Ti3Ta5C4 in P3m1 by DFT (r2SCAN) (remark: doubtful: the average over energy may be far from the value at the Fermi level itself, and can even change the other way) => near-Fermi-level density of states (DOS, window half-width ≈ 0.4 eV) 0.591 states/eV per atom
In4Al2N5Sb in Cm by DFT (r2SCAN) => near-Fermi-level density of states (DOS, window half-width ≈ 0.4 eV) 0.216 states/eV per atom
AuAgSn2 in P3m1, on the lattice of AuCuSn2 by optB88-vdW => near-Fermi-level density of states (DOS, window half-width ≈ 0.4 eV) 0.318 states/eV per atom
Co3Ni2Si10 in C2/m, +0.75% shear strain between [010] and [001] by DFT (LDA) => near-Fermi-level density of states (DOS, window half-width ≈ 0.4 eV) 0.207 states/eV per atom, total energy per atom referenced to zero strain 0.160 meV atom⁻¹, shearing stress (τ) 0.553 GPa
RuPdSi4 in R-3m, biaxial ε∥ = -0.5%, (0001) plane by DFT (PBE) => near-Fermi-level density of states (DOS, window half-width ≈ 0.4 eV) 0.343 states/eV per atom, total energy per atom referenced to zero strain 0.480 meV atom⁻¹, average in-plane stress (σxx + σyy)/2 (tensile > 0) -0.909 GPa
CdCuAl4O8 in F-43m by DFT (LDA) (remark: doubtful) => near-Fermi-level density of states (DOS, window half-width ≈ 0.4 eV) 0.253 states/eV per atom, near-EF spin polarization -69.68 %
ZrNb5C6 in R32, at 3 GPa by rSCAN (remark: doubtful: the average over energy may be far from the value at the Fermi level itself, and can even change the other way) => near-Fermi-level density of states (DOS, window half-width ≈ 0.4 eV) 0.685 states/eV per atom
InAgO in Cmme by DFT (PBEsol) => near-Fermi-level density of states (DOS, window half-width ≈ 0.4 eV) 0.129 states/eV per atom, maximum zone-centre vibrational frequency of the computational cell 427.2 cm⁻¹
Ga7N3As3Bi in R3m by DFT (LDA) => near-Fermi-level density of states (DOS, window half-width ≈ 0.4 eV) 0.183 states/eV per atom
W2Mn3Si in P6_3/mmc, uniaxial strain ∥ [0001]: -3.6%, transverse dimensions constant by AM05 => near-Fermi-level density of states (DOS, window half-width ≈ 0.4 eV) 1.121 states/eV per atom, near-EF spin polarization 22.24 %, maximum local spin moment 1.050 μB
W3MoTe8 in Pm, biaxial ε∥ = +1%, (001) plane by DFT (PBEsol) => near-Fermi-level density of states (DOS, window half-width ≈ 0.4 eV) 0.322 states/eV per atom
TiZr3Se4Te4 in P3m1 by rVV10 => near-Fermi-level density of states (DOS, window half-width ≈ 0.4 eV) 0.325 states/eV per atom
TiNbAlC in P6_3mc by optB88-vdW => near-Fermi-level density of states (DOS, window half-width ≈ 0.4 eV) 0.364 states/eV per atom, total-energy difference E − E(ordered P-3m1) -21.96 meV atom⁻¹
L11 CoPt in R-3m, in the ferromagnetic phase by DFT (PBE) => near-Fermi-level density of states (DOS, window half-width ≈ 0.4 eV) 1.092 states/eV per atom, near-EF spin polarization -61.91 %, maximum local spin moment 1.897 μB; vs observed: CoPt (P4/mmm): ordered moment = 1.7 μB (for Co, on a powder)
GaB2Sb2P in Amm2 by r2SCAN+rVV10 => near-Fermi-level density of states (DOS, window half-width ≈ 0.4 eV) 0.138 states/eV per atom
HfFe6Ge6-type LuMn6Sn6, biaxial ε∥ = +1%, (0001) plane by WC => near-Fermi-level density of states (DOS, window half-width ≈ 0.4 eV) 0.618 states/eV per atom, near-EF spin polarization -16.40 %, maximum local spin moment 2.372 μB; vs observed: unstrained LuMn6Sn6 (P6/mmm): ordered moment = 2.14 μB (for Mn, 2 K, neutron diffraction)